Calculated properties

* KGeCl₃ in P2₁2₁2₁: r2SCAN+rVV10 formation energy -1.5 eV/atom
* TlU₂O₆ in Cmme: r2SCAN magnetic moment 0.1 μB/atom
* YPO4 in F-43m: r2SCAN volume 25 Å³/atom [experimental value: YPO4 (I41/amd): volume = 11.87 Å³/atom (diffraction)]
* ordered Sn₀.₆Ge₀.₄O₂ in P2₁/c, compare: mixture: LDA volume in LDA 10.56 Å³ per atom, formation energy in LDA -1.947 eV per atom
* Ge₂AsTe in R3̄m: HSE06 theoretical band gap 0.0 eV
* zinc-blende ZnS in F4̄3m: G0W0 with spin-orbit coupling theoretical band gap 3.7 eV [experimental value: band gap = 3.6 eV (sphalerite, at Γ)]
* CaGa₄ in C2/m: r2SCAN density 5.34 g/cm³, energy above competing phases -27 meV/atom, cohesive energy 3.11 eV/atom, states at Fermi level 0.15 per eV per atom
* LiBaVO₄ in P6₃: r2SCAN volume 15 Å³/atom
* ordered Ta₀.₅Nb₀.₅HSe₂ in P6̄m2: r2SCAN+rVV10 formation energy -0.9 eV/atom
* FeCoSi in P-3m1, transition: Curie: PBE energy of disordered spins above the order 93 meV per spin, share of their size that disordered spins keep 70 %, change of pressure as the spins disorder -1.7 GPa
* YbAl2Ge2 in P-3m1: r2SCAN density 5.94 g/cm³, energy above competing phases -97 meV/atom, cohesive energy 3.89 eV/atom, states at Fermi level 0.35 per eV per atom
* ThFe2B2 in I4/mmm: PBEsol magnetic moment 0.0 μB/atom